PET-OMat-S (machine-learned potential) run on AlSb (space group F-43m) finished: mean atomic volume = 30.2 Å³ per atom [measured: volume = 28.86 Å³/atom (diffraction)]
DFT (PBE) run on tetragonal Sr₂ZrMnO₆ (space group P4/mmm) (remark: not the ground state) finished: mean atomic volume = 12.8 Å³ per atom
r2SCAN+D3(BJ) run on rhombohedral PI₃ (space group R-3) finished: mean atomic volume = 39.5 Å³ per atom
DFT (r2SCAN) run on cubic ordered NaBr₀.₇₅Cl₀.₂₅ (space group Pm-3m) (remark: doubtful: the differences between the cells may be largely numerical noise or rounding) finished: mean atomic volume = 24.7 Å³ per atom